Computed values

trigonal GaSrSiH (space group P3m1, no. 156), biaxial ε∥ = +1.2%, (10-10) plane
functional: PET-MAD-S 1.6+D3(BJ) (machine-learned potential)
cell volume per atom: 18.6 Å3/atom
measured: unstrained GaSrSiH (P3m1): volume = 19.00 Å³/atom (diffraction)

tetragonal Zn2MgO3 (space group I-4m2, no. 119)
functional: AM05
cell volume per atom: 11.9 Å3/atom